First-principles data

formula; space group; method; volume [Å³ per atom]; observed
BaBi2NiO6; #4; r²SCAN+U; 14.0; -
La2Mn3O6; #2; r²SCAN+U; 16.0; -
RbMgAs; #129; r²SCAN+rVV10; 28.1; -
BaPd2AuSb; #129; DFT (r2SCAN); 24.0; -
NaAlMo2O8; #164; DFT (r2SCAN); 13.9; NaAlMo2O8 (C2/c): volume = 14.07 Å³/atom (diffraction)
MgCoO2; #227; r²SCAN+U; 9.5; -
NiFeOF3; P-1; r²SCAN+rVV10; 10.7; -
KLaSiS4; P21/m; DFT (r2SCAN); 26.1; -
CaYHfB6; #183; DFT (r2SCAN); 11.3; -
BaAgP7; #4; DFT (r2SCAN); 25.7; -
layered α-LiAlO2; -; hybrid DFT (HSE06); 8.0; LiAlO2 (P41212): volume = 10.52 Å³/atom (diffraction)
PuSc2Ru; #65; DFT-PBE; 21.3; -
BaMnO2; C2/c; r²SCAN+U; 17.2; -
SrRu2B2; #70; DFT (r2SCAN); 15.2; -
BaFe2Se4; #87; DFT (r2SCAN); 26.1; -
CaRhPdP2; #119; DFT (r2SCAN); 16.0; -
TiSi2S4Cl3; #74; r²SCAN+rVV10; 25.0; -
Rb2NiVCl6; #225; r²SCAN+U; 24.2; -
MnF2; P-31m; r²SCAN+U; 12.9; MnF2 (P42/mnm): volume = 13.10 Å³/atom (diffraction)
EuAuSb; #194; DFT (r2SCAN); 26.9; volume = 26.70 Å³/atom (diffraction)
cubic perovskite EuMoO3; -; DFT-PBE; 12.7; -
Tl2Cu2O3; #12; r²SCAN+rVV10; 16.5; -
Rb2ScBr3Cl2; Fmm2; DFT-PBE; 41.2; -
LaOsSi3; #107; DFT-PBE; 18.5; -
Ni8Te; #139; r²SCAN+rVV10; 11.4; -
NiO(OH); #15; DFT (r2SCAN); 8.4; -
Co2Ge2Si; #164; DFT (r2SCAN); 12.8; -
ZnO; #223; r²SCANh; 14.4; ZnO (P63mc): volume = 11.80 Å³/atom (diffraction)
Ta2W3N4; P63/mmc; DFT (r2SCAN); 11.1; -
ZrS2; #58; DFT-PBE; 22.9; -
Tl4CdF6; #12; HSEsol; 20.8; -
Ni5O8; #12; DFT (r2SCAN); 9.3; -